Simulation summary

We ran PET-MAD-S 1.6 (machine-learned potential) on alpha-B$_6$O and found that its mean atomic volume is 7.3 Å^3/atom. Experiment gives it a volume of 7.34 Å³/atom (diffraction).

When GaAlO$_3$ [R3m] (pressure: 2 GPa) is calculated with PBEsol+D3, the mean atomic volume is 10.0 Å^3/atom.

We ran PET-MAD-S 1.6 (machine-learned potential) on SrLaPSe [R3m] and found that its mean atomic volume is 29.4 Å^3/atom.

We ran HSE06 on Li$_2$GaScO$_4$ [P2/m] and found that its mean atomic volume is 9.5 Å^3/atom.

When HfIr2Pt [Cmmm] is calculated with optB88-vdW, the mean atomic volume is 15.9 Å^3/atom.

We ran HISS on Cu$_2$Al$_3$ [P-3m1] and found that its mean atomic volume is 14.6 Å^3/atom.

When Al$_2$B$_2$P$_3$Sb [R3m] is calculated with PET-MAD-S 1.6 (machine-learned potential), the mean atomic volume is 17.7 Å^3/atom.

We ran PBEsol on Cs$_2$RbWF$_6$ [Fm-3m] and found that its mean atomic volume is 20.3 Å^3/atom.

We ran r2SCAN on Al$_3$InN$_2$PAs [Pmm2] and found that its mean atomic volume is 16.5 Å^3/atom.

We ran SCAN on MgPb$_2$SnSeS$_3$ [Pm] and found that its mean atomic volume is 24.5 Å^3/atom.

We ran r2SCAN+SOC on Pd9InSb2 [P-3m1] and found that its mean atomic volume is 16.1 Å^3/atom.

We ran HISS on Ti$_3$WCu$_2$ [P4/mmm] and found that its mean atomic volume is 15.0 Å^3/atom.

We ran r2SCAN+rVV10 on InS [Pnnm] and found that its mean atomic volume is 23.6 Å^3/atom. In experiments on InS (Pnnm), the volume is 23.29 Å³/atom (diffraction).

When Be$_2$Zn$_3$Se$_4$Te [R3m] ((11-20) biaxial strain, ε = -3%) is calculated with PBEsol+U, the mean atomic volume is 20.0 Å^3/atom.

When LiYPdSn [F-43m] is calculated with SevenNet-0 (machine-learned potential), the mean atomic volume is 19.1 Å^3/atom.

When HfSi$_5$C$_6$ [R3] ((0001) biaxial strain, ε = +1.5%) is calculated with r2SCAN, the mean atomic volume is 11.4 Å^3/atom.